DFT results

Q: What does r2SCAN+rVV10 give for MgHgS2 in P21/m?
A: The mean distance from the Mg site to its 3 nearest neighbours is 2.428 Å.

Task: estimate the HSE06 result for CuIn4 in No. 229 (remark: without LO-TO splitting).
Answer: highest zone-center phonon 188 cm⁻¹

Q: What does SevenNet-l3i5 (machine-learned potential) give for W6InSn in No. 200?
A: The lowest optical phonon at the zone centre (negative if imaginary) is 87.10 cm⁻¹.

Task: estimate the MACE-MPA-0 (machine-learned potential) result for Co4Fe3Ni in No. 115.
Answer: volume 11.4 Å³ per atom

Q: What does vdW-DF-cx give for La4GeZrO10 in No. 38 (with the lattice vectors of La4HfZrO10)?
A: The calculated band gap is 2.84 eV.

Task: estimate the HSE06+D3(BJ) result for tellurium trioxide in No. 114 (at 2 GPa).
Answer: calculated smallest direct gap 1.926 eV

Q: What does HSE06 give for lithium ruthenate in No. 71?
A: The calculated band gap is 0.00 eV.
In experiments on Li2RuO3 (monoclinic dimerized honeycomb (valence bond crystal), P21/m), the band gap is 0.11 eV (single crystal, 300 K, infrared reflectance with Tauc-Lorentz fit).

Q: What does rVV10 give for C8H14O6S2 in No. 2?
A: The formation energy is -0.53 eV per atom.

Task: estimate the HLE17 result for Co8Pt in No. 139 (+1% axial strain in the [110] direction).
Answer: density of states within about 0.2 eV of the Fermi level 0.778 states/eV per atom, spin polarisation near the Fermi level -73.27 % and largest spin moment on one atom 1.777 μB

Task: estimate the rVV10 result for SiGeS4 in P-3m1.
Answer: bulk modulus 43 GPa

Task: estimate the PET-OMat-S (machine-learned potential) result for La2Ni3MnGa4 in No. 115.
Answer: volume 18.0 Å³ per atom

Q: What does BLYP give for Co3GaGe2 in No. 191?
A: The density of states within about 0.2 eV of the Fermi level is 0.857 states/eV per atom, the spin polarisation near the Fermi level is -30.48 % and the largest spin moment on one atom is 0.164 μB.

Q: What does BEEF-vdW give for MgVIr4Ga2 in P4/mmm?
A: The density of states within about 0.2 eV of the Fermi level is 0.757 states/eV per atom, the spin polarisation near the Fermi level is 73.65 %, the largest spin moment on one atom is 0.981 μB, the magnetocrystalline anisotropy (positive for an easy axis) is 0.374 meV/atom, the magnetocrystalline anisotropy per volume (positive for an easy axis) is 4.154 MJ/m³ and the orbital moment of the most magnetic element is 0.000 μB.

Task: estimate the HSE06 result for lead pyrophosphate in No. 12.
Answer: onset of strong absorption (10 per μm) 5.497 eV, reflectance at 589 nm 8.845 %, refractive index at 589 nm 1.847, extinction coefficient at 589 nm 0.000, refractive index at 193 nm 2.345 and extinction coefficient at 193 nm 0.579

Task: estimate the SCAN+rVV10 result for Pd3In in No. 225 (with the lattice vectors of Pd3Al).
Answer: density of states within about 0.2 eV of the Fermi level 0.344 states/eV per atom and mean Fermi velocity 7.660 10⁵ m/s

Task: estimate the LDA result for ordered Sr0.5Ca1.5IrAgN in No. 51 (remark: doubtful: it includes the strain energy of another functional's geometry).
Answer: formation energy -0.76 eV per atom

Q: What does r2SCAN give for ordered InBr0.8I0.2 in No. 12 (strained +1.2% in shear between [001] and [010]) (remark: doubtful)?
A: The electron effective mass is 0.28 electron masses.

Task: estimate the PBEsol result for FrRb2VTe4 in No. 121.
Answer: formation energy -0.65 eV per atom

Task: estimate the PBEsol result for VWIn in P3m1 (on the lattice of VWAl).
Answer: density of states within about 0.2 eV of the Fermi level 0.286 states/eV per atom and mean Fermi velocity 4.967 10⁵ m/s

Q: What does PET-OMat-S (machine-learned potential) give for Ti5Hf in No. 38?
A: The volume is 18.2 Å³ per atom.

Task: estimate the DD-RSH-CAM result for C20H12N4S4 in No. 15 (at 3 GPa).
Answer: calculated smallest direct gap 2.299 eV

Q: What does r2SCAN give for CuPd2In2 in No. 164?
A: The density of states within about 0.2 eV of the Fermi level is 0.400 states/eV per atom.

Task: estimate the PBEsol result for lanthanum oxyorthosilicate in No. 15 ((001)-plane biaxial strain: -3%).
Answer: calculated smallest direct gap 4.067 eV

Task: estimate the MACE-MPA-0 (machine-learned potential) result for TiMoN2 in No. 166.
Answer: formation energy -0.98 eV per atom